Computed values

Experiment gives VTaO5 (Pnma) a volume of 16.19 Å³/atom (diffraction). According to DFT (PBE), VTaO5 [I4mm] has a cell volume per atom of 17.4 A^3/atom. According to PBE+U, Sr2MnO3 [C2/c] has a cell volume per atom of 16.2 A^3/atom.